First-principles data

Formula; Space group; System; Functional; Remark; Result; lab value
In₂Ni₄Sr; I4/mcm; -; BEEF-vdW; -; density of states within about 0.4 eV of the Fermi level 0.882 states/eV per atom; -
Ti3MnRh2; P4/mmm; neutral Mn vacancy, 24-atom cell; r2SCAN+rVV10; -; density of states within about 0.4 eV of the Fermi level 0.698 states/eV per atom; -
AuSc₄Se₃; P2/c; -; HISS; -; density of states within about 0.4 eV of the Fermi level 0.370 states/eV per atom; -
Ta₅As₂P₃; P6̄m2; B_P (site 2 of 2), site fraction 1/9; GAM; -; density of states within about 0.4 eV of the Fermi level 0.359 states/eV per atom; -
SrBaGe₂; Pmc2₁; La_Ba, site fraction 1/8; r2SCAN+rVV10; -; density of states within about 0.4 eV of the Fermi level 0.421 states/eV per atom; -
Heusler FeCo₂Si; -; -; DFT-PBEsol; -; "density of states within about 0.4 eV of the Fermi level 1.135 states/eV per atom; largest spin moment on one atom 2.698 μB"; ordered moment 2.6 μB (L2_1 full Heusler, for Fe, 300 K, XMCD at L2)
Ti3Ni4; R-3; Na substituting for Ni (14-fold site), 1 in 16; TM; -; density of states within about 0.4 eV of the Fermi level 0.954 states/eV per atom; -
CsCl-type RuV; -; Re_V, site fraction 1/16; rev-vdW-DF2; -; density of states within about 0.4 eV of the Fermi level 1.283 states/eV per atom; -
NbTaN₂; P3̄m1; S_N, 5.56% S doping; DFT-r2SCAN; -; density of states within about 0.4 eV of the Fermi level 0.293 states/eV per atom; -
Ti2In5; P4/mbm; Cd substituting for In (site 2 of 2), 1 in 20; DFT-r2SCAN; -; density of states within about 0.4 eV of the Fermi level 0.653 states/eV per atom; -
RhNb₃; Fm3̄m; -; r2SCAN+SOC; -; density of states within about 0.4 eV of the Fermi level 0.690 states/eV per atom; -
rock-salt indium monoselenide; Fm3̄m; Sc_In, 12.5% Sc doping; DFT-HSE06; doubtful: the k-mesh, or the interpolation on it, may be too coarse; density of states within about 0.4 eV of the Fermi level 0.344 states/eV per atom; -
Ag₂Pd₉Mo; P4/mmm; neutral Oᵢ, 24-site supercell; optB88-vdW; -; density of states within about 0.4 eV of the Fermi level 0.813 states/eV per atom; -
ZnY₄Se₃; I4/mmm; P_Se (site 1 of 2), site fraction 1/12; DFT-r2SCAN; -; density of states within about 0.4 eV of the Fermi level 0.483 states/eV per atom; -
InPd₂Yb₂; P4/mbm; -; MVS; -; density of states within about 0.4 eV of the Fermi level 0.421 states/eV per atom; -
ReYbBa₂O₆; Fm3̄m; -; v2-sregTM; -; density of states within about 0.4 eV of the Fermi level 0.523 states/eV per atom; -
CuFr₂F₆; Fm3̄m; -; r2SCAN+rVV10; -; "density of states within about 0.4 eV of the Fermi level 0.312 states/eV per atom; spin polarisation near the Fermi level 99.59 %; largest spin moment on one atom 0.623 μB"; -
Al₂Zn₄Ca; I4/mmm; Tl_Al, site fraction 1/8; DFT-PBEsol; -; density of states within about 0.4 eV of the Fermi level 0.379 states/eV per atom; -
L12 InNi₃; -; W_In, site fraction 1/8; DFT-PBEsol; -; "density of states within about 0.4 eV of the Fermi level 1.083 states/eV per atom; spin polarisation near the Fermi level -11.56 %; net spin moment of the cell 2.22 μB; largest spin moment on one atom 0.108 μB"; -
Ca2BiAs; P4/mmm; -; OFR2; -; density of states within about 0.4 eV of the Fermi level 0.411 states/eV per atom; -
Al₄Ni₂Co; C2/m; -; r2SCAN-L; -; density of states within about 0.4 eV of the Fermi level 0.271 states/eV per atom; -
CuAl2-type In₂Ag; -; -; EV93; doubtful; density of states within about 0.4 eV of the Fermi level 0.362 states/eV per atom; -
InAu₄; C2/m; neutral In_Au, 30-site supercell; HSE03; -; density of states within about 0.4 eV of the Fermi level 0.228 states/eV per atom; -
MgAg5Bi2Se8; I-4m2; far pair; SG4; -; density of states within about 0.4 eV of the Fermi level 0.528 states/eV per atom; -